{"compound": "MgHgCd₂Te₄", "space_group": "#121", "method": "HSE", "calculated smallest direct band-gap energy Eg,dir [eV]": 1.60}
{"compound": "AgScO2", "space_group": "P63/mmc", "method": "HSE", "calculated smallest direct band-gap energy Eg,dir [eV]": 4.22, "calculated energy gap including spin-orbit interaction [eV]": 3.55, "experiment": "AgScO2 (R-3m): optical gap = 3.8 eV (powder, diffuse reflectance)"}
{"compound": "InSb2S4I", "space_group": "C2/m", "method": "HSE", "calculated smallest direct band-gap energy Eg,dir [eV]": 1.54}
{"compound": "LiBiO₂", "space_group": "#72", "method": "HSE", "calculated smallest direct band-gap energy Eg,dir [eV]": 3.17}